Calculations on Hf3Zr2Mn [Cmmm] with PBEsol yield a formation energy of -0.04 eV/atom.

With PET-OMAD-S (machine-learned potential), we obtain for orthorhombic TiRh5 [No. 65] a formation energy of -0.41 eV/atom.

Calculations on tetragonal Mo2GeSi3 [No. 99] with mBEEF (remark: doubtful: it includes the strain energy of another functional's geometry) yield a formation energy of -0.34 eV/atom.

Calculations on tetragonal HfTiGa4Al6 [No. 121] with rev-vdW-DF2 (remark: doubtful: it includes the strain energy of another functional's geometry) yield a formation energy of -0.23 eV/atom.

With PBEsol, we obtain for trigonal VHfNbC3 [No. 156] a formation energy of -0.68 eV/atom.

With SevenNet-l3i5 (machine-learned potential), we obtain for orthorhombic Sc5BiTe4 [No. 71] a formation energy of -1.07 eV/atom.

With r2SCAN, we obtain for monoclinic TiWO4 [No. 12] a formation energy of -2.54 eV/atom.

Calculations on tetragonal TiTa [No. 123] with PBEsol yield a formation energy of 0.06 eV/atom.

With r2SCAN, we obtain for hexagonal Sc12Ir2Te3Se [No. 174] a formation energy of -0.96 eV/atom.

With PBEsol, we obtain for orthorhombic SrSn4 [No. 63] (remark: doubtful: it relaxed to a cell whose proportions differ from the given one's by over 8%) a formation energy of -0.39 eV/atom.

With HSE06, we obtain for tetragonal TaNb2Mo5 [No. 139] (remark: doubtful: it includes the strain energy of another functional's geometry) a formation energy of -0.14 eV/atom.

With MACE-MPA-0 (machine-learned potential), we obtain for CrPt3 [P63/mmc] a formation energy of -0.23 eV/atom.

As measured, La2Sb (I4/mmm) has a formation enthalpy of -293.8 kJ/mol (300 K, direct-reaction isoperibol calorimetry). With r2SCAN, we obtain for orthorhombic La2Sb [No. 62] a formation energy of -0.99 eV/atom.

Calculations on Rb2CdPb [Cmcm] with PBEsol+D3(BJ) (remark: doubtful: it includes the strain energy of another functional's geometry) yield a formation energy of -0.10 eV/atom.

Measurements on WO3 (P21/c) find a formation enthalpy of -847.9 kJ/mol (298 K). With r2SCAN, we obtain for monoclinic WO3 [No. 14] (remark: doubtful: it includes the strain energy of another functional's geometry) a formation energy of -2.32 eV/atom.

Calculations on cubic NiSbS [No. 198] with LDA (remark: doubtful: it includes the strain energy of another functional's geometry) yield a formation energy of -0.39 eV/atom.

Calculations on tetragonal BaAuAl2Ge [No. 107] with PET-MAD-S 1.6 (machine-learned potential) yield a formation energy of -0.64 eV/atom.

With r²SCAN+D3(BJ), we obtain for trigonal Nb4TeS7 [No. 156] a formation energy of -1.14 eV/atom.

With HSE06, we obtain for Co2NiGa3 [P-3m1] (remark: doubtful: it includes the strain energy of another functional's geometry) a formation energy of -0.31 eV/atom.

Calculations on tetragonal YTiGe [No. 139] with PBEsol yield a formation energy of -0.73 eV/atom.

Calculations on rhombohedral BaSr2Si3O9 [No. 160] with SevenNet-l3i5+D3(BJ) (machine-learned potential) yield a formation energy of -2.88 eV/atom.

Calculations on orthorhombic FeCo3Ge [No. 63] with r2SCAN yield a formation energy of -0.15 eV/atom.

Calculations on triclinic Pd8GaTe2 [No. 2] with PBEsol (remark: doubtful: it relaxed to a cell whose proportions differ from the given one's by over 8%) yield a formation energy of -0.37 eV/atom.

With PBEsol, we obtain for monoclinic Ni8Cu3 [No. 12] a formation energy of 0.03 eV/atom.

With PBEsol, we obtain for CoPdSi [P4/nmm] a formation energy of -0.61 eV/atom.

With r²SCAN-L, we obtain for orthorhombic Mo2CoRh3Cu2 [No. 21] (remark: doubtful: it includes the strain energy of another functional's geometry) a formation energy of -0.03 eV/atom.

With LDA, we obtain for D019 MoIr3 (remark: doubtful: it includes the strain energy of another functional's geometry) a formation energy of -0.36 eV/atom.

With LDA, we obtain for LaZrNi4Ga2 [P-6m2] (remark: doubtful: it includes the strain energy of another functional's geometry) a formation energy of -0.53 eV/atom.

Calculations on AlIn2GaP3Sb [Pm] with vdW-DF3-opt1 yield a formation energy of -0.26 eV/atom.

With PBEsol, we obtain for W3GaAl3Ge2 [C2] a formation energy of -0.12 eV/atom.

With r2SCAN, we obtain for tetragonal Ca2Sc2Sb2P [No. 139] a formation energy of -1.23 eV/atom.

Calculations on triclinic Cd4HgSeTe4 [No. 1] with LDA (remark: doubtful: it includes the strain energy of another functional's geometry) yield a formation energy of -0.32 eV/atom.